Simulation summary

At the PET-OMAD-S (machine-learned potential) level, ordered Sn0.75Ge0.25S1.5Se0.5 in #12 shows a V/N of 22.7 Å³ per atom. According to DFT (PBEsol), AlB2N3 in #9 has a V/N of 8.9 Å³ per atom. According to PBE+D4, SbGaSe2Te in #160 has a V/N of 25.3 Å³ per atom. At the DFT (PBE) level, ordered Cd0.4Hg0.6Se0.4Te0.6 in #8 shows a V/N of 33.9 Å³ per atom. At the GFN1-xTB (tight binding) level, GeSi2N4 in #9 shows a V/N of 10.9 Å³ per atom. In the lab, WO3 (P21/c) shows a volume of 13.24 Å³/atom (diffraction). According to DFT (PBE), WO3 in Pm-3m has a V/N of 14.1 Å³ per atom. According to SevenNet-0 (machine-learned potential), ordered Hf0.75Zr0.25O2 in #1 has a V/N of 11.8 Å³ per atom. At the DFT (PBEsol) level, Ag6AsPS8 in #6 shows a V/N of 21.2 Å³ per atom.